- KNbSe2 (P6_3/mmc), -3% biaxial strain parallel to (0001), zero out-of-plane strain: HSE06@PBE calculated Eg^dir 1.812 eV
- Na3Sb (P6_3/mmc), at the lattice parameters of Na3As: GGA-PBEsol minimum optical phonon frequency ω_min at the Γ point (imaginary modes negative) 47.58 cm-1
- Y2InN3 (I4/mmm): PET-OMat-S (machine-learned potential) polycrystalline shear modulus in the Voigt-Reuss-Hill approximation 98.13 GPa, VRH Young's modulus 240.8 GPa, elastic stiffness constant C11 282.8 GPa, elastic stiffness constant C12 53.08 GPa, elastic stiffness constant C13 96.23 GPa, elastic stiffness constant C33 268.5 GPa
- AsGa2AlP4 (P-4m2): BLYP N(EF) 0.035 states/eV per atom
- WAl3 (I4/mmm): EAM (force field) average volume per atom 16.8 Å3/atom
- ordered GaTe0.5Se0.5 (R3m), -2.25% isotropic strain within the (0001) plane: PBE+D3(BJ) lattice strain Δd/d0 of the (0001) planes 1.579 %
- Li2TaOsS6 (R3): GGA-PBE (remark: doubtful: the k-mesh, or the interpolation on it, may be too coarse) N(EF) 0.737 states/eV per atom
- NiAl (R-3m): DFT-LDA average volume per atom 11.8 Å3/atom [experiment: NiAl (Pm-3m): volume = 11.96 Å³/atom (diffraction)]
- rhombohedral KNbO3 (R3m), +0.8% biaxial strain in the (0001) plane: GGA-PBE electron effective mass m* 1.14 m0
- ordered Ge0.5Si0.5O2 (Cmmm), at the lattice parameters of SnSiO4: RPBE+U calculated Eg^dir 0.712 eV
- t-BaSnF4, +2% uniaxial strain parallel to [110]: PET-OMat-S+D3(BJ) (machine-learned potential) average volume per atom 17.5 Å3/atom
- YTaO4 (P-4m2): r2SCAN meta-GGA formation energy -3.36 eV/atom [experiment: YTaO4 (M' monoclinic, P2/c): formation enthalpy = -2067 kJ/mol (powder, 298 K, oxide melt solution calorimetry with literature oxide enthalpies)]